As measured, SrS (Fm-3m) has a band gap of 4.3 eV (face-centred cubic). Within GW (G0W0@PBE), rock-salt SrS (Fm-3m) is found to have a computed E<sub>g</sub> of 3.91 eV.
YAlSi (Cmcm) was studied in WC, where its computed E<sub>g</sub> equals 0.00 eV.
Within GGA-PBEsol, the (110) surface plane of MoSi2-type Al<sub>2</sub>Fe (d<sub>slab</sub> = 4.2 Å) (remark: doubtful) is found to have a computed E<sub>g</sub> of 0.00 eV.
Within GGA-PBE, GaScN<sub>2</sub> (P3m1, trigonal) is found to have a computed E<sub>g</sub> of 2.05 eV.
The (100) surface plane of B<sub>2</sub>Te<sub>5</sub> (I4/m, tetragonal) (d<sub>slab</sub> = 3.8 Å) was studied in HSE (remark: doubtful: the cell's symmetry or starting geometry may have kept it from a lower structure), where its computed E<sub>g</sub> equals 0.00 eV.
In the lab, bulk In2O3 (corundum type, R-3c) shows a band gap of 3.0 eV (approximate). The (0001) surface of corundum-type In2O3 (R-3c) (4.9 Å film) was studied in TPSS, where its computed E<sub>g</sub> equals 1.32 eV.
Within GW (G0W0@PBE), Ti<sub>2</sub>CO<sub>6</sub> (C222, orthorhombic) is found to have a computed E<sub>g</sub> of 5.38 eV.
Experiment gives bulk LaAlGe (body-centred tetragonal, LaPtSi type, I41md) a band gap of 0 eV (metallic, no gap). Within LDA, the (110) surface plane of lanthanum aluminum germanide (LaAlGe) (I4<sub>1</sub>md, tetragonal) (d<sub>slab</sub> = 7.7 Å) is found to have a computed E<sub>g</sub> of 0.00 eV.
Within GGA-PBEsol, a (10-10) slab of manganese antimonide (MnSb) (around 10 angstroms thick, outermost antimony swapped out for bismuth) is found to have a computed E<sub>g</sub> of 0.00 eV.
When ZnMgO2 (alloy, P63mc) is measured, the band gap is 4.5 eV (film). The (10-10) surface plane of ZnMgO<sub>2</sub> (R-3m, rhombohedral) (d<sub>slab</sub> = 3.5 Å) was studied in HSE06@PBE, where its computed E<sub>g</sub> equals 2.96 eV.
VNbTaZrC<sub>4</sub> (R3m, rhombohedral) was studied in r²SCAN, where its computed E<sub>g</sub> equals 0.00 eV.
The (010) surface of BiSb (P21/m) (6.7 Å film) was studied in HSEsol, where its computed E<sub>g</sub> equals 0.45 eV.
Experimentally, bulk YAg (B2 (CsCl type), Pm-3m) has a band gap of 0 eV (a metal, no gap). Within WC, the (110) surface plane of CsCl-type YAg (d<sub>slab</sub> = 15.2 Å) is found to have a computed E<sub>g</sub> of 0.00 eV.
Within revPBE, the (11-20) surface of Ag3In (P-6m2) (9.2 Å film) is found to have a computed E<sub>g</sub> of 0.00 eV.
Measurements on YNbO4 (C2/c) find an optical gap of 4.4 eV (luminescence excitation spectrum). Within HSE06@PBE, yttrium niobate (YNbO<sub>4</sub>) (P2/c, monoclinic) is found to have a computed E<sub>g</sub> of 5.42 eV.
Experiment gives bulk As (amorphous) a band gap of 1.18 eV (300 K). Within LDA, a two-dimensional (2D) nanosheet of alpha-arsenic (2-layer stack) (remark: doubtful: the gap is so narrow that the bands may be crossed or inverted) is found to have a computed E<sub>g</sub> of 0.13 eV.